Computed values

InGa2P3 (R3, #146), at 1.5 GPa by TASK => CBM effective mass 0.18 mₑ
hexagonal GaInO3 by LDA (remark: without LO-TO splitting) => ω_max(Γ) 671 cm^-1
In5P2As3 (Imm2, #44) by r2SCAN => CBM effective mass 0.03 mₑ
PbSrTi2O6 (P4mm, #99) by revPBE => calculated energy band gap 1.96 eV; vs experimental value: Pb0.5Sr0.5TiO3 (alloy): optical gap 3.55 eV (film)
ZrOs2 (P6_3/mmc, #194), ε_biax = -1.2% in the (0001) plane by r2SCAN => length of lattice vector a 5.137 angstrom, lattice constant c 8.684 angstrom, ρ 15.79 g cm⁻³, mean nearest-neighbour distance 2.692 angstrom, smallest first-neighbour distance of zirconium 3.015 angstrom, distance from Zr to its farthest first-shell neighbor 3.194 angstrom; vs experimental value: unstrained ZrOs2 (C14, P63/mmc): a = 5.219, c = 8.538 Å
WMo2 (P-3m1, #164), (0001)-plane biaxial strain: +1%, cell clamped out of plane by LDA => calculated energy band gap 0.00 eV
Zr3GeO8 (Pmmm, #47) by r2SCAN => hole eff. mass (directional harmonic avg.) 1.045 mₑ
Sr2ZrRuO6 (P4/mmm, #123), at 4 GPa by PBE => length of lattice vector a 4.046 angstrom, lattice constant c 8.074 angstrom, ρ 5.822 g cm⁻³, mean nearest-neighbour distance 2.160 angstrom, smallest first-neighbour distance of zirconium 2.023 angstrom, distance from Zr to its farthest first-shell neighbor 2.074 angstrom
Al2AsSb (R3m, #160), uniaxially strained by -4.5% along [0001] by WC => calculated E_g^dir 0.399 eV
elpasolite CLYC (Fm-3m, #225), ε_biax = -1% in the (110) plane by PBEsol => calculated E_g^dir 4.795 eV; vs experimental value: unstrained Cs2LiYCl6 (Fm-3m): band gap 7.5 eV (estimate from optical spectroscopy)
RbGeBrI2 (Cm, #8) by PBEsol => E_f -1.03 eV atom⁻¹
ZrHf3O8 (C222, #21), ε_biax = +2% in the (010) plane by PBEsol => atomic volume 14.1 A^3/atom